PBE gives Co5Cu3 (P-6m2) a volume of 11.3 Å³ per atom.

PBE predicts that orthorhombic TiMoSi₄ (titanium molybdenum silicide) (F222, #22) has a volume of 13.9 Å³ per atom.

PBE gives hexagonal intermetallic NiAuIn (P6₃/mmc, #194) a volume of 17.2 Å³ per atom.

PBEsol predicts that tetragonal Ga₃AsSb₂ (I4̄m2, #119) has a volume of 26.6 Å³ per atom.

LAK gives tetragonal ordered Si₀.₅Sn₀.₅ (I4̄m2, #119) a volume of 22.1 Å³ per atom.

PBE+D3(BJ) gives tetragonal KBiO₂ (potassium bismuth oxide) (P4mm, #99) a volume of 17.6 Å³ per atom. Measurements on KBiO2 (C2/c) find a volume of 18.92 Å³/atom (diffraction).

SevenNet-0 (machine-learned potential) gives ZrSnGe4Si2O16 (Cm) a volume of 10.0 Å³ per atom.

PBEsol predicts that triclinic H₂ZnSO₅ (P1̄, #2) (-1.2% biaxial strain in the (100) plane) has a volume of 9.6 Å³ per atom. Measurements on unstrained H2ZnSO5 (C2/c) find a volume of 9.83 Å³/atom (diffraction).

PBEsol gives cubic NdRh₃C (neodymium rhodium carbide) (Pm3̄m, #221) (+0.75% biaxial strain in the (001) plane) a volume of 14.6 Å³ per atom.

rVV10 gives hexagonal ordered W₀.₂₅Mo₀.₇₅Te₂ (P6̄m2, #187) a volume of 26.6 Å³ per atom.

PBEsol gives In2Ga2As3P (P3m1) (+3% biaxial strain in the (10-10) plane) a volume of 25.7 Å³ per atom.

r2SCAN predicts that LaHg2 (P6/mmm) has a volume of 26.7 Å³ per atom. In experiments on it, the volume is 25.83 Å³/atom (diffraction).

SevenNet-0 (machine-learned potential) predicts that trigonal TiTaNbC₃ (titanium tantalum niobium carbide) (P3̄m1, #164) has a volume of 11.0 Å³ per atom.

r²SCAN+D3(BJ) gives Bi3Sb3Se4S2 (P3m1) (at 3 GPa) a volume of 26.1 Å³ per atom.

GFN1-xTB (tight binding) predicts that B2NP (Cm) (-1.2% uniaxial strain along [001]) has a volume of 9.8 Å³ per atom.

PBEsol predicts that Rb3CrBr6 (I4/mmm) has a volume of 38.9 Å³ per atom.

PBE+D3 predicts that rhombohedral LaAlO3 (R-3c) (at 3 GPa) has a volume of 10.8 Å³ per atom. As measured, LaAlO3 (R-3c) at ambient pressure has a volume of 11.05 Å³/atom (diffraction).

PBE+U predicts that rhombohedral Pt₄VNb₃O₁₃ (platinum vanadium niobium oxide) (R3m, #160) has a volume of 13.6 Å³ per atom.

PET-OMat-S (machine-learned potential) gives In3Ga3WO12 (R3) (-2% biaxial strain in the (0001) plane) a volume of 11.6 Å³ per atom.

PBEsol predicts that bcc elemental cadmium has a volume of 21.4 Å³ per atom. In the lab, Cd (P63/mmc) shows a volume of 21.59 Å³/atom (diffraction).

MACE-MPA-0 (machine-learned potential) predicts that monoclinic Pt₃Pd₅Ge₈ (platinum palladium germanide) (Pm, #6) has a volume of 16.6 Å³ per atom.

PBE gives orthorhombic W₂TiVO₈ (tungsten titanium vanadium oxide) (Immm, #71) (-2.4% biaxial strain in the (001) plane) (remark: not the ground state) a volume of 10.5 Å³ per atom.

PBEsol gives rhombohedral silver cobaltite (AgCoO₂) (R3̄m, #166) (+1.5% uniaxial strain along [0001]) a volume of 10.8 Å³ per atom.

PBE gives trigonal Ta₆C₂N (P312, #149) (+1.5% biaxial strain in the (0001) plane) a volume of 14.0 Å³ per atom.

PBE predicts that tetragonal trizinc diphosphide (-1.6% biaxial strain in the (001) plane) has a volume of 18.5 Å³ per atom. Experiment gives unstrained Zn3P2 (P42/nmc) a volume of 18.59 Å³/atom (diffraction).

MACE-MPA-0+D3(BJ) (machine-learned potential) predicts that rhombohedral ordered GaTe₀.₅Se₀.₅ (R3m, #160) (at 3 GPa) has a volume of 25.0 Å³ per atom.

PBE predicts that tetragonal intermetallic Pd₃Au₅ (P4mm, #99) has a volume of 16.9 Å³ per atom.

PBE gives orthorhombic intermetallic NbW (Cmmm, #65) (-1.5% uniaxial strain along [010]) a volume of 16.9 Å³ per atom.

rigid-ion Morse (force field) gives tetragonal Ba₂ZrSnO₆ (barium zirconium tin oxide) (P4/mmm, #123) a volume of 14.4 Å³ per atom.

rev-vdW-DF2 gives hexagonal ZrReS₂Te₂ (P6̄m2, #187) (at 1 GPa) a volume of 22.1 Å³ per atom.

PET-OMat-S+D3(BJ) (machine-learned potential) predicts that monoclinic GeSi₂N₄ (Pm, #6) (-1.6% biaxial strain in the (100) plane) has a volume of 10.9 Å³ per atom.

PBE gives trigonal TiSiC₂ (P3m1, #156) (+2% biaxial strain in the (0001) plane) a volume of 12.0 Å³ per atom.